{"compound": "beta-Sn3N4 (0001) surface", "system": "6.9 Å thick film", "method": "r2SCAN", "ionization potential [eV]": 5.39, "expt.": "Sn3N4 (Fd-3m): ionisation energy = 5.9 eV (film)"}
{"compound": "osbornite (TiN)", "method": "PBEsol", "V/N [A^3/atom]": 9.3, "expt.": "volume = 9.49 Å³/atom (diffraction)"}
{"compound": "ordered MoS1.25Te0.25Se0.5", "space_group": "Pm, monoclinic", "method": "r2SCAN", "remark": "doubtful", "electron band mass [mₑ]": 0.82}
{"compound": "β-tin Si (001) surface", "space_group": "I4_1/amd, tetragonal", "system": "5.3 Å thick film", "method": "PBEsol", "remark": "doubtful: it includes the strain energy of another functional's geometry", "surface energy σ [J/m²]": 0.97, "expt.": "Si (Fd-3m): surface energy = 1.23 J/m² ({111} implied)"}
{"compound": "Lu1 Ru2 Si2", "space_group": "I4/mmm, tetragonal", "system": "germanium substituting for silicon, substituted fraction x = 1/10", "method": "PBE", "a [Å]": 4.166, "unit-cell edge length c [Å]": 9.506, "⟨dNN⟩ (dopant site, 5-fold coordination) [Å]": 2.449, "volume change per atom [%]": 0.728}
{"compound": "B1 N1", "space_group": "Fmm2, orthorhombic", "system": "sheet, 4L", "method": "r2SCAN+rVV10", "calculated minimum direct band gap [eV]": 4.696, "expt.": "B1 N1 (hexagonal (layered), P63/mmc): smallest direct gap = 6.42 eV (film, 300 K, photocurrent excitation spectroscopy)"}
{"compound": "ordered Ga0.5Al0.5Sb", "space_group": "R3m, rhombohedral", "system": "neutral aluminum antisite on the gallium site, 28 atoms/cell", "method": "AM05", "calculated widest band gap in the vicinity of the Fermi level [eV]": 0.283, "calculated E_gap (HOMO-LUMO) [eV]": 0.283}
{"compound": "Al4 Ir3", "space_group": "C2/m, monoclinic", "method": "MACE-MPA-0 (machine-learned potential)", "V/N [A^3/atom]": 17.6}
{"compound": "β-TaNO", "space_group": "P2_1/c, monoclinic", "system": "fluorine substituting for oxygen, substituted fraction x = 1/8", "method": "SCAN", "calculated widest band gap in the vicinity of the Fermi level [eV]": 2.175, "calculated E_gap (HOMO-LUMO) [eV]": 0.000, "expt.": "undoped TaNO (P21/c): band gap = 2.4 eV"}
{"compound": "ferroelectric LiTaO3 (11-20) surface", "space_group": "R3c, rhombohedral", "system": "10.4 Å thick film", "method": "HSE06@PBE", "calculated minimum direct band gap [eV]": 5.275, "expt.": "bulk LiTaO3 (R3c): smallest direct gap = 4.9 eV (298 K)"}
{"compound": "C1 Na1 (110) surface", "space_group": "I4_1/acd, tetragonal", "system": "7.2 Å thick film", "method": "PBE+D4", "calculated band-gap energy [eV]": 3.34}
{"compound": "2H-MoTe2", "space_group": "P6_3/mmc, hexagonal", "system": "sheet, 1 layer thick", "method": "LDA", "calculated band-gap energy [eV]": 1.09, "expt.": "MoTe2 (P63/mmc): optical gap = 1.1 eV (nanostructure, 1 layer, absorption spectrum)"}
{"compound": "Ga1 Mg2 P4 V1", "space_group": "I-4, tetragonal", "system": "neutral gallium monovacancy, 32 atoms/cell", "method": "HSEsol", "calculated widest band gap in the vicinity of the Fermi level [eV]": 0.719, "calculated E_gap (HOMO-LUMO) [eV]": 0.719, "total spin moment per cell [μB]": 3, "largest on-site spin moment [μB]": 1.116}
{"compound": "Au6Cu", "space_group": "R-3m", "system": "(11-20) surface, 5.8 Å film", "method": "PBE", "average nearest-neighbor distance ⟨dNN⟩ [Å]": 2.699, "geometric slab thickness excluding atomic radii [Å]": 4.146, "minimum interatomic distance [Å]": 2.548}
{"compound": "CsNaAu2", "space_group": "P4/mmm", "method": "LDA", "DOS within ~0.2 eV of EF [states/eV per atom]": 0.080}
{"compound": "Al1 In1 O3", "space_group": "R3c, rhombohedral", "method": "LAK", "calculated widest band gap in the vicinity of the Fermi level [eV]": 3.385, "calculated E_gap (HOMO-LUMO) [eV]": 3.385}
{"compound": "ordered Na1.5Li0.5O", "space_group": "Pn-3m, cubic", "method": "LDA", "V/N [A^3/atom]": 12.2}
{"compound": "Cs2Pb2Cl5F", "space_group": "Amm2", "method": "PBE", "hole eff. mass (directional harmonic avg.) [mₑ]": 0.307, "energy relative to the composition-weighted average of CsPbF3 and CsPbCl3 in their Amm2 forms [meV/atom]": 0.034}
{"compound": "Bi2 In1 S2 Sb1 Te4", "space_group": "Pm, monoclinic", "method": "LDA", "bulk modulus B [GPa]": 37}
{"compound": "ordered In0.5Ga0.5N (11-20) surface", "space_group": "P3m1, trigonal", "system": "8.4 Å thick film", "method": "HSE06@PBE", "calculated minimum direct band gap [eV]": 1.706, "expt.": "In0.5Ga0.5N (alloy, wurtzite, P63mc): band gap = 1.75 eV (film, 295 K, optical absorption)"}
{"compound": "Nb6O3SiC2", "space_group": "C2", "method": "PBE", "remark": "doubtful: it includes the strain energy of another functional's geometry", "energy relative to the composition-weighted average of Nb2OC and Nb2OSi in their Imm2 forms [meV/atom]": 119.2}
{"compound": "Ca2 Mn1 O8 Ti2", "space_group": "C2/m, monoclinic", "system": "neutral hydrogen interstitial, relative to the pure elements, supercell of 26 atoms", "method": "PBEsol", "E_form [eV]": 0.42}
{"compound": "Co2 Hf1", "space_group": "Fd-3m, cubic", "system": "neutral hydrogen interstitial, 24 atoms/cell", "method": "PBEsol", "largest displacement magnitude among host-lattice atoms [Å]": 0.093}
{"compound": "Ru2 Ti1 (001) surface", "space_group": "I4_1/amd, tetragonal", "system": "5.9 Å thick film", "method": "PET-MAD-S 1.6 (machine-learned potential)", "surface energy σ [J/m²]": 2.52}
{"compound": "As1 Hf3 P1 S3", "space_group": "P-6, hexagonal", "method": "PBEsol", "formation energy per atom [eV per atom]": -1.18}
{"compound": "In2Al2As3N", "space_group": "P3m1", "method": "PBEsol", "formation energy per atom [eV per atom]": -0.21}
{"compound": "C15 LuFe2", "space_group": "Fd-3m, cubic", "system": "copper substituting for iron, Cu doping level: 25%", "method": "r2SCAN", "DOS within ~0.4 eV of EF [states/eV per atom]": 0.862, "spin polarization P close to the Fermi level [%]": -52.70, "total spin moment per cell [μB]": 5.825, "largest on-site spin moment [μB]": 2.493}
{"compound": "Ag1 Li1 O1", "space_group": "I4/mmm, tetragonal", "method": "SevenNet-0 (machine-learned potential)", "formation energy per atom [eV per atom]": -1.04}
{"compound": "zinc-blende GaAs", "space_group": "F-43m", "system": "neutral Ga-on-As antisite, 32-atom cell, As-rich", "method": "PET-OMat-S (machine-learned potential)", "E_form [eV]": 2.53}
{"compound": "AlCl3", "system": "Se substituting for Cl in a sheet, under +1% of biaxial strain in its plane, 16.7% Se", "method": "HSE06@PBE", "remark": "doubtful", "electron affinity [eV]": 5.77}
{"compound": "ordered Sn0.5Ge0.5S2", "space_group": "I4_1/a, tetragonal", "system": "sheet, 2L", "method": "rev-vdW-DF2", "remark": "doubtful", "hole eff. mass (directional harmonic avg.) [mₑ]": 0.807}
{"compound": "Bi3 Sb1 Te6", "space_group": "Cm, monoclinic", "system": "sheet, 3L", "method": "LDA", "ionization potential [eV]": 5.09}